Simulation summary

Crystal & Space group & Case & Theory & Remark & Result & measured \\
\hline
Al5As2Sb3 & R3m & - & PET-OMAD-S (machine-learned potential) & - & VRH shear modulus G 29.87 GPa; Hill-averaged Young's modulus 76.00 GPa; C11 100.3 GPa; C12 35.14 GPa; C13 29.98 GPa; C33 109.4 GPa & - \\
Ge₄SeTe₃ & Cmmm & - & DFT (LDA) & without LO-TO splitting & maximum zone-center phonon frequency (no LO-TO splitting) 183 1/cm & - \\
Ca3S2BrCl & Cm & - & DFT (LDA) & - & calculated minimum vertical band gap 3.120 eV & - \\
α-PbO2-type germanium(IV) oxide & - & +1.5% biaxial strain in the (001) plane, other dimensions held & TASK & - & calculated energy band gap 3.1 eV & unstrained GeO2 (rutile, P42/mnm): band gap = 4.68 eV \\
Al₂AsSb & I4̄2d & - & DFT-r2SCAN & - & hole conductivity effective mass (directional harmonic mean) 0.276 m0 & - \\
Au2TlBiCl6 & R-3 & - & SG4 & - & hole conductivity effective mass (directional harmonic mean) 1.818 m0 & - \\
TaPt₂ & I4/mmm & - & DFT-r2SCAN & - & density of electronic states g(E) within roughly 0.4 eV on either side of the Fermi level 0.360 states/eV per atom; highest Γ-point phonon frequency of the simulation cell 181.1 1/cm & - \\
AuGa₂AlAs₄ & I4̄2m & - & GFN1-xTB (tight binding) & - & VRH shear modulus G 14.47 GPa; Hill-averaged Young's modulus 40.14 GPa; C11 68.31 GPa; C12 54.03 GPa; C13 53.29 GPa; C33 77.53 GPa & - \\
AgInTe2 & I-42d & at 1.5 GPa & HISS & - & calculated minimum vertical band gap 1.466 eV & AgInTe2 (I-42d) at ambient pressure: smallest direct gap = 1.12 eV (300 K, absorption) \\
Ba₂LuO₃Cl & P4/nmm & - & r2SCAN+rVV10 & - & hole conductivity effective mass (directional harmonic mean) 1.531 m0 & - \\
LiCuHfBr₆ & R3 & +1.5% shear strain between [1-100] and [0001] & HSE06+D3(BJ) & - & calculated energy band gap 3.3 eV & - \\
LiGeNO & Pmmn & - & DFT-r2SCAN & without LO-TO splitting & maximum zone-center phonon frequency (no LO-TO splitting) 768 1/cm & - \\
Ba₂ScVO₆ & Fm3̄m & - & DFT (LDA) & - & volume 12 Å^3/atom & - \\
Ba4Pt & P2/m & - & DFT-PBEsol & - & lowest Γ-point phonon frequency excluding acoustic modes (imaginary reported as negative) 24.40 1/cm & - \\
CsKLi₂Sn₂S₄ & Cm & - & r2SCAN+D3(BJ)-ATM & doubtful: it includes the strain energy of another functional's geometry & formation energy from the elements -1.2 eV atom⁻¹ & - \\
KHIBr & P6₃mc & - & DFT-PBEsol & - & polycrystalline transverse sound velocity 0.762 km s⁻¹; Debye temperature from elastic wave velocities 75.07 K & - \\
zirconium(IV) oxide & P4₂/nmc & - & DFT-r2SCAN & without LO-TO splitting & maximum zone-center phonon frequency (no LO-TO splitting) 647 1/cm & highest zone-centre phonon = 648 cm⁻¹ (tetragonal, powder, Raman spectroscopy) \\
LaMoN₃ & Cmcm & - & mBEEF & doubtful & hole conductivity effective mass (directional harmonic mean) 1.324 m0 & - \\
potassium nitrite & C2 & - & DFT-PBEsol & doubtful & conduction-band effective mass 3.66 m0 & - \\
B₄P₃N & Imm2 & +2% biaxial strain in the (010) plane & evGW@r2SCAN & - & calculated minimum vertical band gap 1.474 eV & - \\
α-rubidium azide & - & - & vdW-DF-cx & - & formation energy from the elements -0.4 eV atom⁻¹ & formation enthalpy = -0.29 kJ/mol \\
CdIn₅ & P4/mmm & - & DFT-PBEsol & - & volume 25 Å^3/atom & - \\
ScAl₂N₃ & Immm & - & PET-OMat-S (machine-learned potential) & - & volume 10 Å^3/atom & - \\
Sc₃As₂Bi & P3̄m1 & - & HISS & - & density of electronic states g(E) within roughly 0.2 eV on either side of the Fermi level 0.161 states/eV per atom & - \\